Calculated properties

revTPSS predicts that Ba$_{2}$B$_{10}$O$_{17}$ [P-1] (remark: it relaxed far from the starting structure) has an E$_{f}$ of -2.57 eV atom⁻¹.

r2SCAN gives NiNb$_{2}$O$_{6}$ [Pbcn] an E$_{f}$ of -2.56 eV atom⁻¹.

PBEsol predicts that CsBi$_{4}$Te$_{6}$ [C2/m] has an E$_{f}$ of -0.36 eV atom⁻¹.

OFR2 predicts that defect chalcopyrite ZnGa2S4 [I-4] has an E$_{f}$ of -0.80 eV atom⁻¹.

HSE06+D3 gives BiPS4 [Ibca] an E$_{f}$ of -0.37 eV atom⁻¹.

revTPSS gives orthorhombic WTe$_{2}$ an E$_{f}$ of -0.12 eV atom⁻¹. In experiments on it, the formation enthalpy is -38 kJ/mol (single crystal, 298.15 K, fluorine combustion calorimetry).

r2SCAN+rVV10 gives hematite (Fe$_{2}$O$_{3}$) an E$_{f}$ of -1.73 eV atom⁻¹. Measurements on it find a formation enthalpy of -825.5 kJ/mol (α, 298 K).

MS2 gives ScSI [Pmmn] an E$_{f}$ of -1.77 eV atom⁻¹.

revPBE gives BaCuSF [P4/nmm] an E$_{f}$ of -1.97 eV atom⁻¹.

vdW-DF3-opt2 predicts that Gd$_{5}$Si$_{3}$ [P6$_{3}$/mcm] has an E$_{f}$ of -0.68 eV atom⁻¹.

B3LYP gives SrHI$_{3}$O$_{9}$ [P2$_{1}$/c] an E$_{f}$ of -0.78 eV atom⁻¹.

r2SCAN-L gives CoP$_{2}$ [P2$_{1}$/c] an E$_{f}$ of -0.51 eV atom⁻¹.

revPBE predicts that spinel FeCr2S4 [Fd-3m] has an E$_{f}$ of -0.59 eV atom⁻¹. In the lab, it shows a formation enthalpy of -488 kJ/mol (at 298 K, by galvanic cell measurements).

vdW-DF3-opt2 gives La$_{5}$Ge$_{3}$ [P6$_{3}$/mcm] an E$_{f}$ of -0.71 eV atom⁻¹.

HSE06+D3 gives stephanite (Ag$_{5}$SbS$_{4}$) an E$_{f}$ of -0.16 eV atom⁻¹.

MS2 gives Pd2Ga [Pnma] an E$_{f}$ of -0.67 eV atom⁻¹. In the lab, it shows a formation enthalpy of -193 kJ/mol (give or take 0.021, by high-temperature direct synthesis calorimetry).